Calculated properties

orthorhombic Pb3C2Ge (Imm2); PBE+D3 (remark: without LO-TO splitting); highest-frequency Γ mode without LO–TO splitting: 456 1/cm
orthorhombic ordered Zr0.25Ti0.75N (Cmmm), (001) in-plane biaxial strain of -1.6%; DFT (PBE); calculated energy gap: 0.00 eV
MgCdIn4S8 (F-43m); DFT-LDA; calculated smallest valence-to-conduction band gap at the same k-point: 1.528 eV
monoclinic ordered Zr0.5Ti0.5O2 (C2/m); DFT (PBEsol); a-axis lattice constant: 12.70 Å; cell parameter along the b axis: 3.864 Å; lattice parameter c: 6.764 Å; ρ_calc: 4.249 g/cm^3; average nearest-neighbor distance: 1.908 Å; lattice parameter β (conventional cell): 107.0 deg; vs measured: Zr0.5Ti0.5O2 (orthorhombic, Pbcn): density 5.15 g/cm³ (theoretical density from unit cell)
2H-silicon carbide (P63mc), biaxially strained by +1.5% in the (0001) plane, cell otherwise fixed; HSE06@PBE; calculated energy gap: 3.34 eV; vs measured: unstrained SiC (2H, P63mc): band gap 3.2 eV
rhombohedral ZrNb4C2N3 (R3m); DFT (PBEsol); a-axis lattice constant: 3.143 Å; lattice parameter c: 38.56 Å; ρ_calc: 7.989 g/cm^3; average nearest-neighbor distance: 2.202 Å; minimum first-shell coordination distance d_min of Nb: 2.179 Å; maximum first-shell Nb–neighbour separation r_max: 2.253 Å
monoclinic LaAlTa2S8 (Cm), (001) in-plane biaxial strain of -2%; DFT (PBE); V/N: 23.6 Å^3/atom
cubic Ti6Fe16Ir7 (Fm-3m); DFT (PBE); heat of formation: -0.14 eV/atom
monoclinic YSc6InN8 (C2/m), +0.8% [001] uniaxial strain; DFT (PBE); conduction-band effective mass: 0.28 m₀
K2TeOF4 (Cmcm); PBE0@PBE; calculated smallest valence-to-conduction band gap at the same k-point: 7.405 eV
TaVO5 (I4mm), at 5 GPa; PET-OMat-S+D3(BJ) (machine-learned potential); V/N: 16.8 Å^3/atom; vs measured: TaVO5 (Pnma) at ambient pressure: volume 16.19 Å³/atom (diffraction)
brookite TiO2 (Pbca); Buckingham (force field); V/N: 10.6 Å^3/atom; vs measured: volume 10.72 Å³/atom (diffraction)
tetragonal RuSn2 (I4/mcm); DFT (PBE); density of states N(E) averaged over approximately E_F ± 0.2 eV: 0.650 states/eV per atom
hexagonal HfWN2 (P-6); PET-OMat-S (machine-learned potential); lowest ω_opt(Γ) (< 0 if imaginary): 137.5 1/cm
Cd3Se2Te (Cmc21), +2% biaxial strain in the (010) plane, other dimensions held; SevenNet-l3i5+D3(BJ) (machine-learned potential); E(ε) − E(0): 7.206 meV/atom; mean in-plane stress (negative in compression): 1.806 GPa
monoclinic tantalum diantimonide (C2/m); DFT (PBEsol); V/N: 22.1 Å^3/atom